First-principles data

1. Al5InAsSb5 (Cm): TPSS calculated VBM–CBM gap 0.74 eV
2. ordered Ta1.5Nb0.5O5 (Pmm2): HSE06@PBE calculated VBM–CBM gap 3.64 eV
3. Mg4SnGeSi2N8 (P1), -1% uniaxial strain along [001]: HSE06+D3(BJ) calculated VBM–CBM gap 4.10 eV
4. Ge2CO6 (C222): HSE06@PBE calculated VBM–CBM gap 4.95 eV
5. potassium bromide (KBr) (P63/mmc): r²SCAN+D4 calculated VBM–CBM gap 4.78 eV [expt.: KBr (phase not stated): band gap = 7.4 eV (from Wannier series limit, n=1 and 2 lines, optical exciton series)]
6. ordered Hf0.5Zr0.5O2 (P21/c), +1.12% shear strain between [001] and [010]: LDA calculated VBM–CBM gap 3.67 eV
7. calcium manganese nitride CaMnN2 (P63/mmc), +1.5% biaxial strain in the (11-20) plane: rSCAN calculated VBM–CBM gap 0.36 eV
8. La5ScO9 (P3m1): PBEsol calculated VBM–CBM gap 3.25 eV
9. scandium gallium aluminum nitride ScGa2AlN4 (Pm): HSE03 calculated VBM–CBM gap 3.60 eV
10. ordered Ge0.25Si0.75O2 (C2/m), +1% biaxial strain in the (100) plane: HSE06@PBE calculated VBM–CBM gap 5.71 eV
11. Co3NiCu2 (Cm): PBEsol calculated VBM–CBM gap 0.00 eV
12. NiAs-type titanium monoantimonide (P63/mmc): PBEsol calculated VBM–CBM gap 0.00 eV
13. Ga3AlO6 (R3), +1.5% uniaxial strain along [0001]: HSE06@PBE calculated VBM–CBM gap 4.99 eV [expt.: Al0.5Ga1.5O3 (alloy, monoclinic beta, C2/m): band gap = 5.15 eV (film, XPS energy loss onset)]
14. Co-Cu compound CoCu3 (Pm-3m): PBEsol calculated VBM–CBM gap 0.00 eV
15. lead calcium titanium oxide PbCaTi2O6 (P4/mmm): mBJ calculated VBM–CBM gap 2.26 eV
16. InGaAlP3 (Cm), Cm order with 71% unlike pairs: HSE06@PBE calculated VBM–CBM gap 2.25 eV